[r²SCAN] Co7Ru (#139): mass density = 9.291 g/cm³, average nearest-neighbor distance = 2.435 angstrom, a-axis lattice constant = 4.004 angstrom, lattice parameter c = 11.45 angstrom, ⟨d⟩ from the Ru site to its 14 NNs = 2.647 angstrom
[GGA-PBEsol] KBe2BO3Cl2 (R32): electron band mass = 0.49 m_e
[HSE] Tl2SnF2Cl4 (C2/m), -1% biaxial strain in the (001) plane: theoretical Eg (direct) = 4.479 eV
[PBEsol+DMFT] Pt3NiS8 (#166), biaxial ε∥ = +1.6%, (10-10) plane: long-time d-shell moment in the paramagnet (maximum over sites) = 0.041 Bohr magnetons, largest instantaneous d-shell moment m_inst = 1.107 Bohr magnetons
[rev-vdW-DF2] PdV2Se6 (#12): DOS near EF (about ±0.2 eV) = 0.683 states/eV per atom
[GGA-PBEsol] HgAlSbSe (#160): elastic stiffness constant C44 = 19.74 GPa, VRH Poisson's ratio = 0.313, isotropic aggregate VP = 3.597 km s⁻¹, transverse sound velocity vt of the polycrystalline aggregate = 1.876 km s⁻¹, Debye temperature from elastic constants = 203.4 K
[OFR2] LuVO3 perovskite, at 5 GPa: DOS near EF (about ±0.4 eV) = 0.394 states/eV per atom, spin polarisation of the electronic states near the Fermi level = 99.94 %, largest local magnetic moment (spin contribution) = 1.799 Bohr magnetons [experiment: LuVO3 (distorted perovskite, Pnma) at ambient pressure: ordered moment 1.18 μB (for V, 4.2 K, neutron diffraction)]
[GGA-PBEsol] Mg2NiGaO6 (#146), biaxial ε∥ = +1%, (0001) plane: DOS near EF (about ±0.2 eV) = 0.577 states/eV per atom, spin polarisation of the electronic states near the Fermi level = -67.36 %, largest local magnetic moment (spin contribution) = 0.225 Bohr magnetons, strain energy = 1.612 meV atom⁻¹, average in-plane normal stress (+ tensile, − compressive) = 3.072 GPa
[r²SCAN] monoclinic CoGe (#12): a-axis lattice constant = 11.61 angstrom, cell length b = 3.712 angstrom, lattice parameter c = 4.876 angstrom, mass density = 8.425 g/cm³, average nearest-neighbor distance = 2.371 angstrom, conventional unit-cell parameter β = 99.23 deg [experiment: a = 11.65, b = 3.807, c = 4.945 Å (on the paper's own axes), density 8.24 g/cm³ (Ni3Sn4 type, pycnometric)]
[GGA-PBEsol] ordered Ba0.5Sr0.5TlI3 (#146), +1.5% axial strain in the [0001] direction (remark: doubtful): electron band mass = 0.95 m_e
[GGA-PBEsol] Na2PtC6N6 (P-31m), +0.5% biaxial strain in the (0001) plane: strain energy = -0.001 meV atom⁻¹, average in-plane normal stress (+ tensile, − compressive) = 0.097 GPa
[GGA-PBEsol] Co4Pd3 (C2/m), no spin: cell volume per atom = 12.0 A^3/atom
[WC] TiIrCoRu (#216): magnetic moment = 0.80 μ_B/atom
[PET-MAD-S 1.6 (machine-learned potential)] NbAuAl (#194): lowest zone-center optical phonon frequency (negative if imaginary) = 63.03 cm^-1
[HSE] YTiF6 (#225), +1% biaxial strain in (110), no Poisson relaxation: magnetic moment = 0.12 μ_B/atom
[LDA] Mg2MnCl6 (C2/m), spins ferromagnetic: magnetic moment = 0.56 μ_B/atom